DFT results

Compound	Symmetry	System	Theory	Computed direct gap E_g,dir [eV]	observed
W2MoO9	Cmmm, No. 65	(001)-plane biaxial strain: +3.6%, cell clamped out of plane	HSE06@PBE	2.308	-
NaMgP	P6_3mc, No. 186	-	PBE0	2.319	-
cubic LaAlO3	Pm-3m	-3% uniaxial strain along [001], other dimensions held	HSE06@PBE	5.112	unstrained LaAlO3 (R-3c): band gap 5.6 eV (single crystal, optical measurement)
BaNaAgSnSe4	C2, No. 5	under an applied pressure of 2 GPa	PBEsol0	2.635	-
CdZnSSe	Pmm2, No. 25	-	PBEsol	0.910	Cd0.5Zn0.5S0.5Se0.5 (wurtzite, P63mc): band gap 2.43 eV (film, 300 K, optical transmission)
Mg3In2GeO8	Cm, No. 8	lattice fixed to that of Cd3In2GeO8	HSE06@PBE	2.742	-
CdZn5O6	P3m1, No. 156	-	PBE0	2.350	-
Cd3HgS4	P3m1	+2% uniaxial strain along [11-20], other dimensions held	PBE0@PBE	2.107	-